DFT results

Task: estimate the PBE result for MgGeN₂ (R3m).
Answer: atomic volume 12.4 Å3/atom

Experimentally, unstrained BeO (P63mc) has a volume of 6.90 Å³/atom (diffraction).
Task: estimate the Tersoff (force field) result for wurtzite BeO (P6₃mc) (-1.5% biaxial strain in the (0001) plane).
Answer: atomic volume 7.2 Å3/atom

Q: What does PBEsol give for Al₂NP (R3̄m)?
A: The atomic volume is 11.8 Å3/atom.

Experimentally, unstrained Pd (Fm-3m) has a volume of 14.75 Å³/atom (diffraction).
Task: estimate the PBEsol result for Pd (+1.5% biaxial strain in the (001) plane).
Answer: atomic volume 14.6 Å3/atom